| Crystal | Symmetry | System | Theory | Remark | Result | lab value |
|---|---|---|---|---|---|---|
| Sn2H2Cl4 | #14 | +1% biaxial strain in the (001) plane | HSE06 | - | theoretical smallest valence-to-conduction band gap at the same k-point 4.366 eV | - |
| B20 MnSi | #198 | - | PBEsol | - | a 4.471 Å; density ρ 6.170 g/cm^3; average nearest-neighbor distance ⟨dNN⟩ 2.260 Å; shortest Mn nearest-neighbour distance 2.260 Å; maximum first-shell bond length around manganese 2.742 Å | a = 4.557 Å (cubic), density = 5.815 g/cm³ (FeSi type) |
| cyclohexasulfur (S) | - | - | r²SCAN+rVV10 | - | theoretical smallest valence-to-conduction band gap at the same k-point 2.253 eV | - |
| Cs2SiAsP | #46 | - | PET-OMAD-S (machine-learned potential) | - | K0 17 GPa | - |
| Nb4Ru5Ag | #12 | - | HSE06 | - | near-Fermi-level density of states (DOS, window half-width ≈ 0.2 eV) 0.373 states/eV per atom | - |
| FeIn4 | #229 | - | RPA@PBEsol | doubtful: it includes the strain energy of another functional's geometry | ΔHf 0.1 eV per atom | - |
| Cs3RhF6 | #148 | - | r2SCAN | - | ΔHf -2.6 eV per atom | - |
| Li8Zn | #139 | - | SCAN | doubtful: the k-mesh, or the interpolation on it, may be too coarse | near-Fermi-level density of states (DOS, window half-width ≈ 0.2 eV) 0.391 states/eV per atom | - |
| PuPt2Si2 | P4/nmm | - | PBEsol | not the ground state | volume per atom 17 Å³ per atom | - |
| rock-salt LiCl | Fm-3m | - | LDA | - | ε(0) 10 | static permittivity = 12 (NaCl type, infrared reflectivity oscillator fit) |
| PbSb2O6 | P-31m | - | LDA | - | volume per atom 14 Å³ per atom | volume = 14.54 Å³/atom (diffraction) |
| Ni3PdSn3 | #8 | - | HSE06 | - | near-Fermi-level density of states (DOS, window half-width ≈ 0.2 eV) 0.415 states/eV per atom | - |
| Sn6In6P2N | #12 | - | r2SCAN | - | density ρ 6.644 g/cm^3; average nearest-neighbor distance ⟨dNN⟩ 2.762 Å; a 6.353 Å; length of lattice vector b 11.01 Å; unit-cell parameter c 10.56 Å; angle between the a and c axes of the conventional cell 90.00 deg | - |
| SrSbAsO6 | #149 | - | SCAN | - | median energy of optical excitations 10.51 eV | - |
| AgIn3Sb2Te2 | #115 | - | vdW-DF-C09 | - | theoretical VBM–CBM gap 0.0 eV | - |
| IrCo2Pt2 | #85 | - | r2SCAN | doubtful: two programs disagree under PBEsol | magnetic moment per atom 1.1 μ_B/atom | - |
| ordered YAuSi0.25Ge0.75 | #8 | +1.2% biaxial strain in the (010) plane | optB88-vdW | - | near-Fermi-level density of states (DOS, window half-width ≈ 0.4 eV) 0.428 states/eV per atom | - |
| RbLiGeF6 | #149 | +3% biaxial strain in the (11-20) plane, other dimensions held | r2SCAN | - | median energy of optical excitations 16.67 eV; strain energy Es 3.848 meV atom⁻¹; ⟨σ∥⟩ (tension positive) 1.875 GPa | - |
| Pb2FeMoO6 | P4/mmm | - | r2SCAN | doubtful | density ρ 8.718 g/cm^3; average nearest-neighbor distance ⟨dNN⟩ 2.123 Å; a 5.638 Å; unit-cell parameter c 3.969 Å; mean distance d_avg of the 12 nearest atoms from the Pb site 2.815 Å | - |
| Ir3CuAl4 | #139 | I4/mmm order with 50% unlike pairs | PBEsol | - | volume per atom 13 Å³ per atom | - |
| In3Al3P4As2 | P3m1 | - | DD-r²SCANH | - | theoretical VBM–CBM gap 1.9 eV | - |
| C4H10N2O4 | Pccn | - | LDA | - | theoretical VBM–CBM gap 5.1 eV | - |
| Nb2Ru5 | #166 | - | r2SCAN | - | volume per atom 15 Å³ per atom | - |
| MnAl | #221 | -0.75% uniaxial strain along [111] | TM | - | near-Fermi-level density of states (DOS, window half-width ≈ 0.2 eV) 0.967 states/eV per atom; average Fermi velocity 2.785 10⁵ m/s; near-EF spin polarization -83.09 %; max. atomic spin moment ms 1.897 μ_B; strain energy Es 0.083 meV atom⁻¹; uniaxial stress (+ tensile, − compressive) -0.719 GPa | unstrained MnAl (τ, P4/mmm): ordered moment = 1.94 μB (for Mn) |